Simulation summary

| formula | space group | system | measured | method | remark | result |
|---|---|---|---|---|---|---|
| Rb2TlKH4 | Cmmm | on the lattice of CsRb2KH4 | - | DFT (PBEsol) | - | lowest zone-center optical phonon frequency (negative if imaginary) -266.1 cm^-1 |
| Al6PAs3Sb2 | P-4m2 | - | - | r2SCAN meta-GGA | without LO-TO splitting | highest phonon wavenumber at q = 0 (without LO–TO splitting) 414 cm^-1 |
| rhombohedral PbSeTe4Zn4 | R3m, #160 | - | - | LAK | doubtful: it includes the strain energy of another functional's geometry | ΔE_f -0.56 eV/atom |
| orthorhombic Cd3HgS2Se2 | Pmm2, #25 | - | - | HSE06 hybrid DFT | - | calculated lowest direct bandgap 1.219 eV |
| monoclinic Ni2Pd2V | C2/m, #12 | - | - | PET-OMat-S (machine-learned potential) | without LO-TO splitting | highest phonon wavenumber at q = 0 (without LO–TO splitting) 235 cm^-1 |
| tetragonal B2NP | P-4m2, #115 | +1% (001) biaxial strain | - | DFT (PBEsol) | - | strain energy E_s 2.518 meV per atom; mean in-plane stress (negative in compression) 4.823 GPa |
| hexagonal La2O | P63mc, #186 | - | - | MACE-MPA-0 (machine-learned potential) | - | ΔE_f -1.83 eV/atom |
| tetragonal Mo4RuV | P4/mmm, #123 | same cell size and shape as Nb4VRu | - | SCAN | - | density of electronic states g(E) within roughly 0.2 eV on either side of the Fermi level 0.909 states/eV per atom |
| Ta2VMo | Fm-3m | - | - | HSE06 hybrid DFT | - | density of electronic states g(E) within roughly 0.2 eV on either side of the Fermi level 1.034 states/eV per atom; average Fermi velocity 6.044 10⁵ m/s |
| Ag4SnSb | P4mm | - | - | HSE06 hybrid DFT | - | calculated VBM–CBM gap 0.00 eV |
| orthorhombic Cu2Rb2SSe | Amm2, #38 | - | - | r²SCAN+D3(BJ)-ATM | - | lowest zone-center optical phonon frequency (negative if imaginary) 30.83 cm^-1; direction-averaged optical dielectric constant 4.114; zero-frequency electronic refractive index (directional average) 2.028 |
| TiTe2 | R-3m | - | TiTe2 (P-3m1): volume = 26.76 Å³/atom (diffraction) | DFT-LDA | - | atomic volume 25.6 Å3/atom |